DFT results

PBE+D3(BJ) predicts that the tin zinc oxide SnZnO₂ (P4mm) (under 0.5 GPa) (remark: doubtful) has a hole mass (harmonic mean over directions) of 0.983 m_e.
DFT-PBEsol predicts that the lead zirconium tin oxide Pb₂ZrSnO₆ (Pmm2) (remark: doubtful: it includes the strain energy of another functional's geometry) has a formation energy of -2.10 eV/atom.
GLLB-SC gives AlB₃N₄ (Pmm2) an electron effective mass of 0.84 m_e.
HSE06@PBE gives HfSn3O8 (Pmmm) (+1.5% biaxial strain in the (010) plane) a calculated smallest direct gap of 3.118 eV.
HSE06@PBE predicts that cubic perovskite CsCaF₃ (Pm3̄m) has a calculated smallest direct gap of 9.041 eV.
PET-MAD-S 1.6 (machine-learned potential) gives cubic Cs₃AlF₆ (uniaxial strain ε = +1% along [110]) an energy relative to the unstrained cell of 0.147 meV/atom and a uniaxial stress, positive in tension of 0.242 GPa.
RPBE gives ScGaN2 (R-3m) (remark: doubtful: it includes the strain energy of another functional's geometry) an energy relative to the P-3m1 order of 9.045 meV/atom.
CHGNet 0.3.0 (machine-learned potential) predicts that the scandium oxide Sc₂O₃ (R3m) (uniaxial strain ε = +2.4% along [112̄0]) has a volume of 12.6 Å³/atom. In the lab, unstrained Sc2O3 (Ia-3) shows a volume of 11.92 Å³/atom (diffraction).
rev-vdW-DF2 predicts that Ni2P2S3Se3 (R3) has a magnetic moment of 0.00 μB/atom.
DFT-PBEsol gives Ge₃Hf₃N₈ (P6̄) (-3% biaxial strain parallel to (0001), zero out-of-plane strain) a calculated smallest direct gap of 1.420 eV.
r2SCAN+D3(BJ) predicts that the tantalum platinum selenide TaPtSe₄ (P2/m) has a volume of 22.7 Å³/atom.
DFT (LDA) predicts that the cesium titanium fluoride Cs₂TiF₆ (P3̄m1) (uniaxial strain ε = +2.4% along [11̄00]) has a volume of 16.8 Å³/atom. In the lab, unstrained Cs2TiF6 (P-3m1) shows a volume of 18.59 Å³/atom (295 K, diffraction).
DFT (LDA) gives the thallium titanium fluoride Tl₂TiF₆ (P3̄m1) a volume of 14.8 Å³/atom.
Stillinger-Weber (force field) gives HgZn₂SeTe₂ (P3m1) (-3.6% (0001) biaxial strain) a lowest optical phonon at the zone centre (negative if imaginary) of 40.42 cm⁻¹.
DFT-PBE predicts that the manganese cobalt boride MnCoB₂ (I4̄m2) has a density of states within about 0.2 eV of the Fermi level of 0.623 states/eV per atom, a spin polarisation near the Fermi level of 27.46 % and a largest spin moment on one atom of 1.679 μB.
DFT-PBEsol predicts that Zr₂SiGe (Pmn2₁) (-1% (001) biaxial strain) has a lattice constant a of 3.785 Å, a lattice constant b of 6.925 Å, a lattice constant c of 5.351 Å, a density of 6.704 g/cm³, a mean distance to the nearest neighbour of 2.612 Å and a shortest distance from Zr to its first shell of neighbours of 2.696 Å.
DFT (LDA) predicts that intermetallic HgAl₃ (P6̄m2) has a density of states within about 0.2 eV of the Fermi level of 0.349 states/eV per atom.
PET-OMAD-S (machine-learned potential) predicts that rocksalt LaTe has a shear modulus (Hill average) of 14.88 GPa, a Young's modulus (Hill average) of 41.99 GPa, an elastic constant C11 of 164.4 GPa, an elastic constant C12 of 35.17 GPa, an elastic constant C44 of 1.75 GPa and a Poisson's ratio (Hill average) of 0.411.
PET-OMat-S (machine-learned potential) gives the cobalt silver palladium silicide Co₂AgPd₂Si₅ (P4mm) a volume of 13.5 Å³/atom.
DFT-PBE predicts that GeSi₂ (I4̄m2) (uniaxial strain ε = -2% along [001]) has a hole mass (harmonic mean over directions) of 0.190 m_e.
DFT-PBE predicts that the copper gallium chromium selenide CuGaCr₂Se₆ (R3) has a magnetic moment of 0.43 μB/atom.
DFT-PBE gives WPtNi (Imm2) a density of states within about 0.2 eV of the Fermi level of 0.582 states/eV per atom and a mean Fermi velocity of 4.586 10⁵ m/s.
DFT-PBE gives B2 MgSc (Pm3̄m) (uniaxial strain ε = -0.8% along [110]) a calculated band gap of 0.00 eV.
PBE+U gives MnNi₂B₂O₆ (Pnnm) a formation energy of -2.11 eV/atom.